When rhombohedral Mg$_{4}$Rh$_{2}$AuCu (R$\bar{3}$m) is calculated with HSEsol, the electronic DOS in a window of about ±0.4 eV centered on the Fermi energy is 0.315 states/eV per atom.
We ran r2SCAN-L on a Zr-for-Sc substitution (ZrSc) in tetragonal LaScP (I4/mmm) (10% Zr-doped) and found that its electronic DOS in a window of about ±0.4 eV centered on the Fermi energy is 1.164 states/eV per atom.
When CuCo2Te4 (I41/amd) is calculated with HISS, the electronic DOS in a window of about ±0.4 eV centered on the Fermi energy is 0.232 states/eV per atom.
When a Sc-for-Y substitution (ScY) in tetragonal SrY$_{2}$Sn$_{9}$ (P4/mmm) (site fraction 1/4) is calculated with rev-vdW-DF2, the electronic DOS in a window of about ±0.4 eV centered on the Fermi energy is 0.495 states/eV per atom.
When orthorhombic YTiO$_{3}$ is calculated with DFT-PBEsol, the electronic DOS in a window of about ±0.4 eV centered on the Fermi energy is 0.390 states/eV per atom and the spin polarisation of the electronic states near the Fermi level is 64.10 %.
We ran r2SCAN+SOC on tetragonal Au$_{4}$Cu$_{3}$ (I4/mmm) and found that its electronic DOS in a window of about ±0.4 eV centered on the Fermi energy is 0.292 states/eV per atom.
We ran hybrid DFT (HSE06) on tetragonal ScPd$_{9}$Ag$_{2}$ (P4/mmm) and found that its electronic DOS in a window of about ±0.4 eV centered on the Fermi energy is 0.578 states/eV per atom.
When a neutral Li interstitial defect (Li$_{i}$) in orthorhombic SnSi$_{5}$ (Cmc2$_{1}$) (36-site supercell) is calculated with DFT (LDA), the electronic DOS in a window of about ±0.4 eV centered on the Fermi energy is 0.175 states/eV per atom.
We ran r2SCAN+D3(BJ)-ATM on monoclinic ordered PtSSe$_{0.75}$Te$_{0.25}$ (Pm) and found that its electronic DOS in a window of about ±0.4 eV centered on the Fermi energy is 0.168 states/eV per atom.
We ran HSE03 on a neutral O interstitial in IrAg2CuAl4 (P3m1) (32-atom cell) and found that its electronic DOS in a window of about ±0.4 eV centered on the Fermi energy is 0.238 states/eV per atom.
When a neutral Ge monovacancy (VGe) (4-fold site) in tetragonal Ca$_{2}$Cu$_{4}$PtGe$_{3}$ (P$\bar{4}$m2) (30-site supercell) is calculated with r2SCAN+SOC, the electronic DOS in a window of about ±0.4 eV centered on the Fermi energy is 0.396 states/eV per atom.
We ran DFT-PBEsol on a Zn-for-Pd substitution (ZnPd) (site 2 of 2) in tetragonal MgPd$_{3}$Au$_{12}$ (P4/mmm) (site fraction 1/6) and found that its electronic DOS in a window of about ±0.4 eV centered on the Fermi energy is 0.327 states/eV per atom.
We ran DFT-PBEsol on tetragonal TaAg$_{2}$Cu (P4/mmm) and found that its electronic DOS in a window of about ±0.4 eV centered on the Fermi energy is 0.524 states/eV per atom.
We ran HSE12 on MgRh2 (P63/mmc) and found that its electronic DOS in a window of about ±0.4 eV centered on the Fermi energy is 0.429 states/eV per atom.
When an Al-for-Si substitution (AlSi) (site 1 of 3) in orthorhombic Sr$_{2}$Pt$_{3}$GaSi$_{4}$ (C222) (site fraction 1/12) is calculated with DFT (r2SCAN), the electronic DOS in a window of about ±0.4 eV centered on the Fermi energy is 0.360 states/eV per atom.
We ran DFT (r2SCAN) on tetragonal Sr$_{2}$CuFeO$_{3}$S (P4/nmm) and found that its electronic DOS in a window of about ±0.4 eV centered on the Fermi energy is 0.118 states/eV per atom, its spin polarisation of the electronic states near the Fermi level is -46.06 % and its largest atomic spin magnetic moment is 3.787 μ_B. When it is measured, the ordered moment is 3.42 μB (for Fe, 1.5 K, neutron powder diffraction).
When orthorhombic Zr$_{2}$PdPt$_{3}$Si$_{4}$ (C222) is calculated with DFT-PBEsol, the electronic DOS in a window of about ±0.4 eV centered on the Fermi energy is 0.548 states/eV per atom and the ΔE$_{mix}$ vs. I4/mmm ZrPt$_{2}$Si$_{2}$ and I4/mmm ZrPd$_{2}$Si$_{2}$ is -7.444 meV/atom.
When a Nb-for-Zr substitution (NbZr) in tetragonal ZrNi$_{2}$Si$_{2}$ (I4/mmm) (site fraction 1/5) is calculated with DFT (r2SCAN), the electronic DOS in a window of about ±0.4 eV centered on the Fermi energy is 0.583 states/eV per atom.
When a Zn-for-Cu substitution (ZnCu) (next to 6 Cu, 3 Mg and 3 Sr) in trigonal SrMg$_{3}$Cu$_{8}$ (P3m1) (site fraction 1/24) is calculated with mBEEF, the electronic DOS in a window of about ±0.4 eV centered on the Fermi energy is 0.360 states/eV per atom.
When a neutral H interstitial defect (H$_{i}$) in trigonal Ta$_{2}$V$_{2}$CN$_{3}$ (P3m1) (32-site supercell) is calculated with DFT-PBEsol, the electronic DOS in a window of about ±0.4 eV centered on the Fermi energy is 0.600 states/eV per atom.
When an Al-for-Ga substitution (AlGa) in rhombohedral LaPd$_{2}$Ga (R$\bar{3}$m) (site fraction 1/8) is calculated with hybrid DFT (HSE06), the electronic DOS in a window of about ±0.4 eV centered on the Fermi energy is 0.436 states/eV per atom.
When orthorhombic PdS$_{2}$ (Pnnm) is calculated with DFT (LDA), the electronic DOS in a window of about ±0.4 eV centered on the Fermi energy is 0.536 states/eV per atom.
We ran hybrid DFT (HSE06) on a Li-for-Zn substitution (LiZn) in cubic Au$_{7}$Zn (Fm$\bar{3}$m) (site fraction 1/4) and found that its electronic DOS in a window of about ±0.4 eV centered on the Fermi energy is 0.256 states/eV per atom.
We ran hybrid DFT (HSE06) on an Ir-for-W substitution (IrW) in hexagonal WAl$_{5}$ (P6$_{3}$22) (site fraction 1/8) and found that its electronic DOS in a window of about ±0.4 eV centered on the Fermi energy is 0.179 states/eV per atom.
When orthorhombic Sr$_{2}$Zn$_{5}$Sn$_{3}$ (Cmm2) is calculated with DFT-PBEsol, the electronic DOS in a window of about ±0.4 eV centered on the Fermi energy is 0.275 states/eV per atom.
We ran DFT (r2SCAN) on Rh substituting for W in WP2 (C2/m) (1 in 12) and found that its electronic DOS in a window of about ±0.4 eV centered on the Fermi energy is 0.267 states/eV per atom.
We ran hybrid DFT (HSE06) on an As-for-Ti substitution (AsTi) in L12 TiRh$_{3}$ (site fraction 1/8) and found that its electronic DOS in a window of about ±0.4 eV centered on the Fermi energy is 0.547 states/eV per atom.
When a Cu-for-Ni substitution (CuNi) in tetragonal Sc$_{3}$Ni$_{2}$Ga (P4/mmm) (site fraction 1/8) is calculated with hybrid DFT (HSE06), the electronic DOS in a window of about ±0.4 eV centered on the Fermi energy is 0.465 states/eV per atom.
When a neutral N interstitial defect (N$_{i}$) in cubic Ta$_{3}$Ni (Pm$\bar{3}$n) (32-site supercell) is calculated with WC, the electronic DOS in a window of about ±0.4 eV centered on the Fermi energy is 0.904 states/eV per atom.
When a neutral Al vacancy (5-fold site) in CaRh2Al2 (P4/nmm) (30-atom cell) is calculated with DFT-PBEsol, the electronic DOS in a window of about ±0.4 eV centered on the Fermi energy is 0.419 states/eV per atom.
When orthorhombic Co$_{5}$CuAl$_{6}$ (Cmmm) is calculated with hybrid DFT (HSE06), the electronic DOS in a window of about ±0.4 eV centered on the Fermi energy is 0.253 states/eV per atom, the spin polarisation of the electronic states near the Fermi level is 2.58 % and the largest atomic spin magnetic moment is 1.193 μ_B.
When monoclinic TaAlB (C2/c) is calculated with DFT-PBEsol, the electronic DOS in a window of about ±0.4 eV centered on the Fermi energy is 0.363 states/eV per atom.